With r²SCAN+rVV10 with independent particles and HSE06's gap, we obtain for In₂ScLiCl₆ [Fm3̄m] an electronic permittivity by independent particles of 4.07, a Abbe number of 20.6, a spread of the onset of absorption between polarisations of 0.00 eV and an absorption coefficient at 589 nm of 0.00 per μm.
With r²SCAN with independent particles and HSE06's gap, we obtain for TiCdCs₂Se₄ [Imm2] an electronic permittivity by independent particles of 4.45, a Abbe number of 9.8, a spread of the onset of absorption between polarisations of 0.22 eV, a limiting solar efficiency of a film 500 nm thick of 3.1 % and an absorption coefficient at 589 nm of 0.00 per μm.
Calculations on Au₃Cs₃As₂ [R3̄m] with r²SCAN+rVV10 with independent particles and r²SCAN+rVV10's gap yield an electronic permittivity by independent particles of 7.94 and a spread of the onset of absorption between polarisations of 0.01 eV.
With r²SCAN with independent particles and HSE06's gap, we obtain for CaAsO₂Cl [P2₁/m] an electronic permittivity by independent particles of 3.49, a Abbe number of 33.7, a spread of the onset of absorption between polarisations of 0.27 eV and an absorption coefficient at 589 nm of 0.00 per μm.
Calculations on SbB₃O₆ [C2] with r²SCAN with independent particles and HSE06's gap yield an electronic permittivity by independent particles of 3.19, a Abbe number of 41.1, a spread of the onset of absorption between polarisations of 0.30 eV and an absorption coefficient at 589 nm of 0.00 per μm.
With r²SCAN with independent particles and HSE06's gap, we obtain for beta-TeO2 [Pbca] an electronic permittivity by independent particles of 4.60, a Abbe number of 18.7, a spread of the onset of absorption between polarisations of 0.42 eV and an absorption coefficient at 589 nm of 0.00 per μm. When TeO2 (alpha, tetragonal paratellurite, P41212) is measured, the electronic permittivity is 5.38 (single crystal, along c, 300 K, FT-IR reflectance).